| Crystal | Space group | Case | lab value | Method | Remark | Result |
|---|---|---|---|---|---|---|
| HfSnS₄ | P-3m1 | Bi_Sn, 1 out of 4 | - | PBE+D3(BJ) | - | lattice constant a 3.660 Å; lattice constant c 11.65 Å; mean distance from the doped site to its 6 nearest neighbours 2.698 Å; change in volume per atom 1.826 % |
| ordered GeS₀.₅Se₀.₅ | Pmc2₁ | 2D sheet, 3-layer slab | bulk GeS0.5Se0.5 (alloy, Pnma): smallest direct gap 1.38 eV (polarised absorption and photoreflectance) | HSE06@PBE | - | computed smallest direct gap 1.650 eV |
| Fe₇Co₄Ni₃ | P4/mmm | - | - | GGA-PBE | - | lattice constant a 2.697 Å; lattice constant c 22.16 Å |
| SrCaTi2O6 | I-42m | (100) surface, 10.9 Å film | - | r2SCAN meta-GGA | - | electron affinity 3.52 eV |
| Zn5S2Se2Te | I-4m2 | - | - | Stillinger-Weber (force field) | - | volume 22.9 Å³/atom |
| HfTiNb₂N₄ | Pmm2 | V_Ti⁰, vs. pure elements, 32 atoms/cell | - | GGA-PBE | doubtful: it includes the strain energy of another functional's geometry | defect formation energy 3.68 eV |
| ordered AlAs₀.₈Sb₀.₂ | I-4m2 | - | - | r2SCAN meta-GGA | doubtful | hole mass (harmonic mean over directions) 0.276 m_e |
| CsKGe₂I₆ | R3m | - | - | mBJ | - | mean electron mass 0.33 m_e |
| Ta₃Al₅ | Pmmm | V_Al⁰ (site 3 of 4), calculated in a cell of 32 atoms | - | rSCAN | - | density of states within about 0.4 eV of the Fermi level 0.451 states/eV per atom |
| K3S2O | P3 | - | - | GGA-PBE | - | energy of formation -1.02 eV/atom |
| PdPb2 | I4/mcm | - | volume 22.95 Å³/atom (diffraction) | PET-OMAD-S (machine-learned potential) | - | volume 23.0 Å³/atom |
| AlB3N4 | - | sheet | - | r2SCAN meta-GGA | - | ionization energy 5.81 eV |
| AgAlSeTe | C2 | - | - | GGA-PBEsol | - | volume 26.9 Å³/atom |
| CdP₂SnS₆ | R-3 | 2D sheet, 3-layer slab | - | PBE+D2 | - | electron affinity 4.05 eV |
| Hf₂Mo₂C₃ | R3m | W_Mo (3-fold site), 1 out of 8 | - | GGA-PBEsol | - | substitution energy 0.16 eV |
| (010)-oriented CoNiGe₂ surface | Pmc2₁ | film 17.9 angstroms in thickness | - | DFT-LDA | - | work function 4.50 eV |
| (100)-oriented orthorhombic platinum monogermanide surface | - | film 5.7 angstroms in thickness | - | GGA-PBEsol | - | density of states within about 0.2 eV of the Fermi level 0.582 states/eV per atom |
| (010)-oriented orthorhombic divanadium pentoxide surface | Pmmn | film 17.5 angstroms in thickness | - | revTPSS | - | ionization energy 6.58 eV |
| (110)-oriented TiIn surface | P4/mmm | film 8.4 angstroms in thickness | - | GGA-PBEsol | - | mean distance to the nearest neighbour 2.886 Å; distance between the film's outermost nuclei 6.577 Å; shortest distance between two atoms 2.848 Å |
| Li₆CuAl | P-6m2 | Ag_Li (site 1 of 2), with 5.56% silver | - | MS2 | - | density of states within about 0.4 eV of the Fermi level 0.357 states/eV per atom |
| Ga₃PAsSb | P3m1 | V_Ga⁰ (next to 3 P and 1 Sb), calculated in a cell of 24 atoms | - | GGA-PBEsol | - | density of states within about 0.4 eV of the Fermi level 0.146 states/eV per atom |
| K4Na4O2ICl3 | Amm2 | - | - | DFT-LDA | doubtful: it includes the strain energy of another functional's geometry | energy of formation -1.59 eV/atom |
| rock-salt lanthanum monotelluride | - | - | - | GGA-PBE | - | density of states within about 0.4 eV of the Fermi level 0.742 states/eV per atom |
| Si₃C | P-4m2 | Co_Si (next to 2 C), 1 out of 24 | - | GGA-PBE | - | substitution energy -0.77 eV |
| Mo₄S₆TeSe | - | 2D sheet | - | r2SCAN meta-GGA | doubtful | electron affinity 4.37 eV |
| Na₆AuCuO₄ | Cmmm | V_Na⁰ (site 3 of 4), vs. pure elements, 48 atoms/cell | - | SevenNet-0 (machine-learned potential) | - | defect formation energy 1.88 eV |
| (001)-oriented germanium surface | - | H-capped slab of thickness 4.3 Å | - | GGA-PBEsol | - | distance between the film's outermost nuclei other than H 2.749 Å; shortest distance between two atoms other than H 2.431 Å |
| Ta₂NbW₃C₅ | P1 | - | - | PET-MAD-S 1.6 (machine-learned potential) | - | volume 11.3 Å³/atom |
| lanthanum yttriate | P3m1 | Zr_Y, 1 out of 6 | - | GGA-PBE | doubtful: it includes the strain energy of another functional's geometry | substitution energy 2.28 eV |
| (10-10)-oriented TiMoN₂ surface | P-3m1 | film 9.8 angstroms in thickness | - | AM05 | - | density of states within about 0.2 eV of the Fermi level 0.470 states/eV per atom |
| AsP | R3m | - | - | r2SCAN+D3(BJ) | doubtful: it includes the strain energy of another functional's geometry | energy of mixing from As and P in the R-3m structure 43.77 meV/atom |
| Ge2BiSb3Te8 | Cm | - | - | PET-OMat-S (machine-learned potential) | - | volume 34.6 Å³/atom |